First-principles data

GaAlNP (P3m1), at 1.5 GPa | PBEsol (remark: without LO-TO splitting) | maximum zone-center phonon frequency (no LO-TO splitting): 692 cm-1
ordered InP0.5Sb0.5 (P3m1), uniaxial strain ∥ [0001]: +1.5% | LDA (remark: without LO-TO splitting) | maximum zone-center phonon frequency (no LO-TO splitting): 296 cm-1
CaZnAsI (Pmm2) | MACE-MPA-0 (machine-learned potential) (remark: without LO-TO splitting) | maximum zone-center phonon frequency (no LO-TO splitting): 270 cm-1
ordered In0.5Al0.5P0.75Sb0.25 (Cmm2) | PET-OMAD-S (machine-learned potential) (remark: without LO-TO splitting) | maximum zone-center phonon frequency (no LO-TO splitting): 385 cm-1
CaTi2SnO6 (P4/mmm) | PBEsol (remark: without LO-TO splitting) | maximum zone-center phonon frequency (no LO-TO splitting): 814 cm-1
2H β-gallium selenide, -2.25% (0001) biaxial strain | PBE+D3(BJ) (remark: without LO-TO splitting) | maximum zone-center phonon frequency (no LO-TO splitting): 319 cm-1 [observed: unstrained GaSe (hexagonal layered (beta), P63/mmc): highest zone-centre phonon 306.4 cm⁻¹ (single crystal, Raman scattering)]
Cd3B2Si3C2 (P-6m2) | PET-OMAD-S (machine-learned potential) (remark: without LO-TO splitting) | maximum zone-center phonon frequency (no LO-TO splitting): 733 cm-1
Ga2AlN3 (P3m1), +2% (0001) biaxial strain | PET-MAD-S 1.6 (machine-learned potential) (remark: without LO-TO splitting) | maximum zone-center phonon frequency (no LO-TO splitting): 752 cm-1